First-principles data

Q: What does HISS give for Sc4Pt2AuAg [R-3m]?
A: The average DOS within approximately ±0.2 eV of the Fermi level is 0.440 states/eV per atom.

Q: What does PBEsol+DMFT give for the neutral P vacancy (Vac_P) in LaVNiP2 [I-4m2] (simulation box of 25 atoms)?
A: The maximum dynamically screened moment of a d shell in the paramagnetic state is 1.697 μ_B and the largest equal-time local magnetic moment of any d shell is 2.456 μ_B.

Q: What does PBEsol+D3 give for the (110) surface of Rb3BAs2 [C2/c] (6.5 Å film) (remark: doubtful: it includes the strain energy of another functional's geometry)?
A: The surface energy σ is 0.34 J m-2.

Task: estimate the r2SCAN0 result for the neutral Te vacancy (VTe) (site 3 of 3) in ordered Hg0.6Zn0.4Se0.4Te0.6 [Cm] (simulation box of 30 atoms).
Answer: calculated maximum gap around the Fermi energy 2.141 eV and calculated electronic gap between occupied and empty levels 2.141 eV

Task: estimate the hybrid DFT (HSE06) result for Ti at the Al position (TiAl) (site 2 of 2) in calcium monoaluminate (CaAl2O4) [P21/m] (1-in-16 replacement).
Answer: calculated maximum gap around the Fermi energy 3.308 eV, calculated electronic gap between occupied and empty levels 2.931 eV, cell spin magnetic moment 1 μ_B and maximum site-projected spin moment 0.713 μ_B

Task: estimate the DFT (LDA) result for Pb2SnSTe2 [P3m1].
Answer: calculated direct gap Eg,dir 0.369 eV

Task: estimate the DFT (LDA) result for a (11-20)-oriented surface of La3Bi2Te [P-3m1] (4.6 Å thin film).
Answer: WF 3.36 eV

Task: estimate the PET-OMat-S (machine-learned potential) result for a (100)-oriented surface of ordered RbCl0.2I0.8 [Immm] (10.0 Å thin film).
Answer: surface energy σ 0.15 J m-2

Q: What does mBEEF give for CaNb3O8 [Cm]?
A: The average DOS within approximately ±0.4 eV of the Fermi level is 0.242 states/eV per atom.

Experimentally, GeTe (R3m) has a band gap of 0.6 eV (distorted rock salt).
Task: estimate the DD-r2SCANH result for alpha-germanium(II) telluride.
Answer: calculated maximum gap around the Fermi energy 0.689 eV and calculated electronic gap between occupied and empty levels 0.689 eV

Q: What does DFT-PBEsol give for Ti4Nb4Mo4CoCu3 [P-43m]?
A: The average DOS within approximately ±0.4 eV of the Fermi level is 0.893 states/eV per atom, the spin polarization near the Fermi level is -0.32 %, the maximum phonon frequency at Γ (simulation cell) is 270.8 cm-1, the maximum site-projected spin moment is 0.793 μ_B and the enthalpy of mixing ΔH_mix from the F-43m end members TiNbMoCo and TiNbMoCu is 9.101 meV per atom.

Q: What does PBEsol+SOC give for Fe at the B position (FeB) in c-boron monophosphide (1-in-27 replacement)?
A: The cell spin magnetic moment is 0.999 μ_B, the maximum site-projected spin moment is 0.640 μ_B and the maximum absolute local orbital moment is 0.004 μ_B.

Task: estimate the DFT-PBEsol result for a (110) film of MgCu5 (about 10 Å thick ({311} on the underlying cubic axes), with Pd for the outermost Cu).
Answer: average nearest-neighbor distance ⟨dNN⟩ 2.501 Å, thickness d from the bottommost to the topmost atom 8.906 Å and first-neighbor distance from a substitutional site to the film's host atoms 2.513 Å

Task: estimate the GAM result for a (10-10)-oriented surface of UAu2 [P6/mmm] (16.6 Å thin film) (remark: not the ground state).
Answer: net magnetic moment μ 1.19 μB per atom

Q: What does DFT (r2SCAN) give for Al3B2N4P [Imm2]?
A: The calculated energy band gap is 0.00 eV.

Task: estimate the v2-sregTM result for a (010) surface slab of Ba3SnCl2 (around 10 Å in thickness, indices relative to the ordered structure's axes).
Answer: WF 2.33 eV

Q: What does r2SCAN+D3(BJ)-ATM give for the (11-20) surface of LaYCu2Si2 [P-3m1] (4.1 Å film) (remark: doubtful: the cells may differ in a second way, such as a distortion that only some of them made, so their differences needn't come from the stated change)?
A: The WF is 2.98 eV.

Q: What does hybrid DFT (HSE06) give for a (11-20)-oriented surface of MgLaCuP2 [P3m1] (6.2 Å thin film)?
A: The calculated energy band gap is 1.10 eV.

Q: What does DFT-PBEsol give for Pb at the Ga position (PbGa) (site 1 of 3) in La2Pt3InGa4 [C222] (1-in-12 replacement)?
A: The average DOS within approximately ±0.4 eV of the Fermi level is 0.532 states/eV per atom.

When WO3 (P21/c) is measured, the band gap is 2.7 eV.
Q: What does hybrid DFT (HSE06) give for monoclinic tungstia [P21/c] (remark: doubtful)?
A: The calculated maximum gap around the Fermi energy is 2.857 eV and the calculated electronic gap between occupied and empty levels is 2.857 eV.

Q: What does vdW-DF2 give for ordered In0.75Ga0.25As0.5Sb0.5 [Pmm2]?
A: The calculated electronic gap between occupied and empty levels is 0.000 eV.

Q: What does rev-vdW-DF2 give for a (11-20)-oriented surface of niobium gallium carbide MAX phase (7.8 Å thin film)?
A: The average DOS within approximately ±0.2 eV of the Fermi level is 0.652 states/eV per atom.

Q: What does DFT-PBEsol give for Hf2ZrIn4 [P4/mbm]?
A: The calculated energy band gap is 0.00 eV.

Q: What does hybrid DFT (HSE06) give for a (010)-oriented surface of AgCu5 [Cmmm] (10.9 Å thin film)?
A: The WF is 4.38 eV.

Task: estimate the SevenNet-0 (machine-learned potential) result for Fe at the Ir position (FeIr) in Ir3Sn7 [Im-3m] (1-in-12 replacement).
Answer: substitution energy 0.88 eV

Q: What does DFT-PBEsol give for La3B4 [Immm] (remark: without LO-TO splitting)?
A: The ω_max(Γ) is 1131 cm-1.

Q: What does DFT (r2SCAN) give for the neutral Te vacancy (VTe) (next to 3 Cd and 3 Pb) in Pb2CdTe3 [P-3m1] (simulation box of 24 atoms)?
A: The cell spin magnetic moment is 0.060 μ_B and the maximum site-projected spin moment is 0.007 μ_B.

Task: estimate the DFT (r2SCAN) result for SrGaP [Pnma].
Answer: heat of formation -0.95 eV/atom

Task: estimate the DFT-PBEsol result for Cd at the Cu position (CdCu) (next to 4 Cu, 2 Fe and 8 Hf) in Hf4FeCu3 [Pmmm] (1-in-12 replacement).
Answer: substitution energy 0.73 eV

Task: estimate the DFT (r2SCAN) result for the neutral F vacancy (VF) (6-fold site) in Cs2HgF5 [P4/mmm] (simulation box of 32 atoms).
Answer: average DOS within approximately ±0.4 eV of the Fermi level 0.400 states/eV per atom

Q: What does hybrid DFT (HSE06) give for a (110)-oriented surface of Ga2SiSe [I-42d] (4.0 Å thin film)?
A: The calculated direct gap Eg,dir is 2.073 eV.

Q: What does r2SCAN+D3(BJ)-ATM give for the (11-20) surface of MgV4GaC2 [P-6m2] (5.8 Å film)?
A: The WF is 3.62 eV.